DFT-r2SCAN run on marcasite-type OsP2 (Pnnm, No. 58), (010)-oriented surface, film thickness 17.7 Å finished: average distance from each atom to its closest neighbor = 2.259 Å, slab thickness between the outermost nuclei = 16.35 Å, shortest nearest-neighbor distance = 2.211 Å
MACE-MPA-0 (machine-learned potential) run on orthorhombic PtSi (Pnma, No. 62), (010)-oriented surface, film thickness 5.5 Å finished: surface formation energy = 1.41 J m-2
MACE-MPA-0 (machine-learned potential) run on LaSbOSe2 (P4/nmm, No. 129) finished: cell volume per atom = 24.3 Å^3/atom
PET-OMat-S (machine-learned potential) run on TiMoN2 (P-6m2, No. 187), neutral antisite molybdenum on the titanium sublattice, supercell size: 36 atoms, reference: pure elements finished: formation energy E_f = 2.08 eV
DFT-PBE run on TiSi2 (Immm, No. 71) finished: cell volume per atom = 14.2 Å^3/atom; vs lab value: TiSi2 (Fddd): volume 14.14 Å³/atom (diffraction)
DFT (LDA) run on TaW2 (Fmmm) finished: cell volume per atom = 15.9 Å^3/atom
DFT-PBE run on TiSiC2 (P63mc, No. 186) finished: a-axis length = 3.237 Å, lattice constant c = 10.42 Å
DFT-PBEsol run on Cs2CuNbSe4 (Fddd, No. 70) finished: E_f = -0.97 eV/atom
DFT (LDA) run on CrFeCoZn (F-43m, No. 216), (110)-oriented surface, film thickness 6.1 Å finished: E_vac − EF = 4.42 eV
r2SCAN+rVV10 run on Hf2ZrSnO8 (Pmmm), neutral O vacancy (next to 2 Hf and 1 Zr), 24-atom cell finished: cell spin magnetic moment = 0.074 μB, maximum atom-resolved spin moment = 0.009 μB
DFT-PBE run on TiPdSi2 (Pmn21, No. 31) (remark: doubtful: it includes the strain energy of another functional's geometry) finished: E_f = -0.50 eV/atom
DFT-PBEsol run on Li3Ag (Fm-3m, No. 225), (110)-oriented surface, film thickness 9.1 Å finished: surface formation energy = 0.64 J m-2